DFT results

With PET-OMat-S+D3(BJ) (machine-learned potential), we obtain for 3R-WS2 (R3m) a direction-averaged lattice contribution to the thermal conductivity at room temperature of 124.2 W/(m K), a κL (⊥ c, 300 K) of 185.1 W/(m K), a phonon thermal conductivity along the c-axis at room temperature of 2.594 W/(m K) and an average lattice thermal conductivity of the isotopically pure crystal at room temperature of 168.3 W/(m K). Measurements on WS2 (P63/mmc) find a thermal conductivity of 53 W/(m K) (bilayer), a thermal conductivity of 124 W/(m K) (in the basal plane, 295 K) and a thermal conductivity of 2.9 W/(m K) (along c, 295 K, frequency-domain thermoreflectance).